Y6Al2C (Fm-3m), fixed Y6Al2O cell by r2SCAN meta-GGA -> phonon-limited resistivity at 300 K 71.8 μΩ cm
LiYRhSb (F-43m) by GGA-PBEsol -> hole mass (harmonic mean over directions) 0.314 m_e, shear modulus (Hill average) 56.36 GPa, Young's modulus (Hill average) 143.9 GPa, elastic constant C11 162.6 GPa, elastic constant C12 79.51 GPa
Ba2InAsO6 (Fm-3m) by SevenNet-0 (machine-learned potential) -> shear modulus (Hill average) 74.23 GPa, Young's modulus (Hill average) 186.9 GPa, elastic constant C11 211.0 GPa, elastic constant C12 88.66 GPa, elastic constant C44 84.49 GPa, Poisson's ratio (Hill average) 0.259
Ba2ZnO2Br2 (C2/m) by DFT-LDA -> formation energy -2.66 eV per atom
clinopyroxene MgGeO3 (C2/c) by MACE-MPA-0 (machine-learned potential) -> volume 11.3 Å³ per atom; vs observed: volume 10.88 Å³/atom (293 K, diffraction)
MgInGa4S8 (F-43m), -3% uniaxial strain along [111] by r2SCAN meta-GGA -> volume 19.8 Å³ per atom
SrSbAs2 (C2/m) by HISS -> electron effective mass 0.30 electron masses
AgPt (P4/mmm), 1/1 SL by GGA-PBEsol -> phonon-limited resistivity at 300 K 6.5 μΩ cm
I (P2/c), -1% biaxial strain in the (001) plane by rVV10 (remark: without LO-TO splitting) -> highest zone-center phonon 140 cm⁻¹; vs observed: unstrained I (Cmce): highest zone-centre phonon 189.7 cm⁻¹ (Raman spectroscopy)
Cu2SnGeP4 (I-4) by MACE-MPA-0 (machine-learned potential) -> volume 20.5 Å³ per atom
InScSeTe2 (R-3m) by rVV10 -> volume 29.8 Å³ per atom
Y6Pt3AlGa2 (C2) by r2SCAN meta-GGA -> density of states within about 0.4 eV of the Fermi level 0.728 states/eV per atom, highest zone-centre vibration of the computed cell 298.3 cm⁻¹, energy of mixing from Y2PtAl and Y2PtGa in the Amm2 structure -1.102 meV/atom
MgHg3ZnTe5 (R3m) by SOGGA11 -> hole mass (harmonic mean over directions) 0.187 m_e
WMoRuNi (Pmmm) by HSE06 hybrid DFT -> lowest optical phonon at the zone centre (negative if imaginary) 128.3 cm⁻¹
ordered In0.5Al0.5S (C2/m) by DFT-LDA -> volume 23.7 Å³ per atom
ordered In0.25Ga0.75As (Pm) by SG4 -> volume 23.9 Å³ per atom